LiO2 in Pa-3, at 2.5 GPa by PET-MAD-S 1.6 (machine-learned potential) → volume per atom 8.8 A^3/atom; vs expt.: LiO2 (Fm-3m) at ambient pressure: volume = 8.59 Å³/atom (diffraction)
orthorhombic Ag₃Co₃W₂ in Amm2, #38 by r²SCAN → volume per atom 14.5 A^3/atom
monoclinic TaMoTiC₃ in C2/m, #12 by HSE06 (remark: doubtful: it includes the strain energy of another functional's geometry) → formation energy per atom -0.58 eV/atom
orthorhombic C₂N₂S₂Se in Pnma, #62, at 1.5 GPa by r2SCAN+D4 → volume per atom 17.7 A^3/atom; vs expt.: C2N2S2Se (Pnma) at ambient pressure: volume = 20.37 Å³/atom (diffraction)
BeCdSnO4 in I-4 by r²SCAN → formation energy per atom -1.88 eV/atom
cubic molybdenum(IV) oxide in Pa3̄, #205 by HSEsol → largest atomic spin magnetic moment 1.916 μ_B
CrB-type scandium monosilicide, +3% biaxial strain in the (100) plane, other dimensions held by rSCAN → calculated bandgap energy 0.00 eV; vs expt.: unstrained ScSi (Cmcm): band gap = 0 eV (metallic, no gap)
tetragonal TaHf₄N₄ in I4/m, #87 by optB88-vdW → density of states N(E) averaged over approximately EF ± 0.2 eV 0.295 states/eV per atom
rhombohedral NiPd₂Si₄ in R3̄m, #166 by HSE06 (remark: doubtful: it includes the strain energy of another functional's geometry) → formation energy per atom -0.36 eV/atom
trigonal PdCr₂S₆ in P3̄1m, #162, at 2 GPa by PBEsol+SOC → density of states N(E) averaged over approximately EF ± 0.2 eV 0.515 states/eV per atom, largest atomic spin magnetic moment 2.259 μ_B, maximum absolute m_orb over all atomic sites 0.026 μ_B
monoclinic Zn₃Cd₂Mg₂S₇ in Cm, #8 by HSE06 → calculated bandgap energy 3.14 eV
monoclinic ReRh₃As₄ in Pm, #6, +1% biaxial strain in the (001) plane by HSE06 → calculated bandgap energy 0.00 eV
hexagonal GaPdV in P6₃/mmc, #194 by rMS-RPBEl (remark: not the ground state; doubtful) → formation energy per atom -0.39 eV/atom
triclinic RuW₃S₄ in P1̄, #2 by PBEsol+DMFT → largest persistent d-electron local moment in the paramagnet 0.234 μ_B, largest instantaneous d-shell moment m_inst 1.468 μ_B, quasiparticle mass enhancement 1.143
monoclinic niobium diarsenide in C2/m, #12, -1% biaxial strain in the (100) plane by HSE06 → calculated bandgap energy 0.00 eV; vs expt.: unstrained NbAs2 (C2/m): band gap = 0 eV (a metal, no gap)
trigonal AcLi₃Sb₂ in P3̄m1, #164 by SevenNet-l3i5 (machine-learned potential) → C44 18.37 GPa, VRH Poisson's ratio 0.317, polycrystalline P-wave velocity 3.336 km s⁻¹, polycrystalline shear wave velocity 1.728 km s⁻¹, elastic Debye temperature θD 197.2 K